rutile GeO2 in P42/mnm, tetragonal, (100) biaxial strain, ε = +3% / DFT (PBEsol) / volume: 9.7 Å³ per atom [measured: unstrained GeO2 (P42/mnm): volume 9.26 Å³/atom (diffraction)]
zinc-blende ZnS in F-43m, +3% uniaxial strain along [001] / DFT (PBEsol) / lowest zone-center optical phonon frequency (negative if imaginary): 274.5 cm⁻¹ / average lattice thermal conductivity at 300 K: 38.01 W/mK / lattice thermal conductivity perpendicular to the c axis at 300 K: 37.27 W/mK / lattice thermal conductivity in the c direction at 300 K: 39.49 W/mK / Tr(κL)/3 at 300 K with zero isotopic mass variance: 43.36 W/mK [measured: ZnS (cubic, F-43m): thermal conductivity 27 W/(m K) (single crystal, undoped); unstrained ZnS (cubic, F-43m): thermal conductivity 0.27 W/(cm K) (300 K)]
rutile SnO2 in P42/mnm / DFT (PBEsol) / Hill shear modulus: 87.07 GPa / Young's modulus (Voigt–Reuss–Hill average): 226.6 GPa / second-order elastic constant C11: 227.9 GPa / second-order elastic constant C12: 161.6 GPa / second-order elastic constant C13: 142.6 GPa / second-order elastic constant C33: 402.1 GPa [measured: shear modulus 101.8 GPa (rutile), Young's modulus 262 GPa (single crystal, Voigt-Reuss-Hill average of ultrasonic elastic constants), C11 261.7 GPa (single crystal), C12 177.2 GPa (single crystal), C13 155.5 GPa (cassiterite (rutile structure), 298 K), C33 449.6 GPa (cassiterite (rutile structure), 298 K)]
AlNb in I41/amd, tetragonal / PET-OMAD-S (machine-learned potential) (remark: without LO-TO splitting) / ω_max(Γ): 326 cm⁻¹
AlB5N6 in P31m / DFT (PBEsol) / ρ_calc: 3.486 g/cm^3 / avg. NN distance rNN: 1.588 Å / a-axis length: 4.592 Å / lattice parameter c: 4.305 Å / mean separation ⟨d⟩ between aluminum and its 4 closest neighbors: 1.834 Å / mean separation ⟨d⟩ between boron and its 4 closest neighbors: 1.585 Å
ScPdSb in F-43m, on the lattice of ScNiSb / DFT (PBEsol) / avg. NN distance rNN: 2.611 Å / avg. NN distance at the Pd site (8 neighbors): 2.611 Å
hexagonal close-packed Na / DFT (PBE) / bulk modulus: 9 GPa [measured: Na (phase not stated): bulk modulus 6.8 GPa (single crystal, 195 K, from single-crystal elastic constants)]
hexagonal close-packed Lu, 2 GPa / DFT (PBE) / lowest zone-center optical phonon frequency (negative if imaginary): 71.62 cm⁻¹